Simulation summary

When a Sr substitutional on Ba in monoclinic YBaBSe4 (space group P21/m) (1 in 8) is calculated with Hartree-Fock, the calculated widest gap near the Fermi level is 8.303 eV and the calculated gap between filled and empty levels is 8.303 eV.
Experimentally, undoped Ga2SeTe2 (defect zincblende with ordered vacancy planes, F-43m) has a band gap of 1.22 eV (optical transmission and reflectance). We ran hybrid DFT (HSE06) on a Cl substitutional on Se in monoclinic Ga2SeTe2 (space group Cc) (1 in 6) and found that its calculated widest gap near the Fermi level is 1.082 eV and its calculated gap between filled and empty levels is 0.000 eV.
When a neutral Se vacancy in Cd2SSe (space group P-4m2) (32-atom cell) is calculated with HSEsol, the calculated widest gap near the Fermi level is 1.682 eV and the calculated gap between filled and empty levels is 1.682 eV.
When neutral Al on the In site in trigonal InGaAl4P6 (indium gallium aluminum phosphide) (space group P3m1) (48-atom cell) is calculated with RS-DDH, the calculated widest gap near the Fermi level is 2.050 eV and the calculated gap between filled and empty levels is 2.050 eV.
When a Se substitutional on S (site 1 of 3) in hexagonal CuY3SiS7 (space group P63) (1 in 28) is calculated with DFT (PBEsol), the calculated widest gap near the Fermi level is 1.622 eV and the calculated gap between filled and empty levels is 1.622 eV.
When Fe substituting for Cr (site 2 of 2) in RbCrCl3 (space group C2/c) (1 in 8) is calculated with DD-PBE0 (remark: not the ground state), the calculated widest gap near the Fermi level is 4.828 eV, the calculated gap between filled and empty levels is 4.828 eV, the net spin moment of the cell is 32 μB and the largest spin moment on one atom is 3.695 μB.
We ran DFT (r2SCAN) on a neutral Ge vacancy in InGeBr3 (space group P-1) (30-atom cell) and found that its calculated widest gap near the Fermi level is 1.410 eV and its calculated gap between filled and empty levels is 1.410 eV.
We ran hybrid DFT (HSE06) on monoclinic Ge8SSe2Te5 (space group Pm) and found that its calculated widest gap near the Fermi level is 0.599 eV and its calculated gap between filled and empty levels is 0.599 eV.
When undoped Ag2SO3 (P21/c) is measured, the optical gap is 3.31 eV (powder, UV-vis diffuse reflectance). When a Bi substitutional on S in monoclinic Ag2SO3 (space group P21/c) (1 in 8) is calculated with DFT (r2SCAN), the calculated widest gap near the Fermi level is 2.103 eV and the calculated gap between filled and empty levels is 0.094 eV.
When B substituting for C (site 2 of 4) in NaC4N3 (space group P-1) (3.12% B) is calculated with hybrid DFT (HSE06), the calculated widest gap near the Fermi level is 3.724 eV, the calculated gap between filled and empty levels is 1.199 eV, the net spin moment of the cell is 1 μB and the largest spin moment on one atom is 0.351 μB.
We ran hybrid DFT (HSE06) on an In substitutional on Zr in cubic Zr3SnO8 (zirconium tin oxide) (space group P-43m) (1 in 12) and found that its calculated widest gap near the Fermi level is 4.857 eV, its calculated gap between filled and empty levels is 0.000 eV, its net spin moment of the cell is 1 μB and its largest spin moment on one atom is 0.061 μB.
When undoped InN (zincblende, F-43m) is measured, the band gap is 0.61 eV (direct). When a Zr substitutional on In in cubic InN (6.25% Zr) is calculated with hybrid DFT (HSE06), the calculated widest gap near the Fermi level is 0.687 eV and the calculated gap between filled and empty levels is 0.000 eV.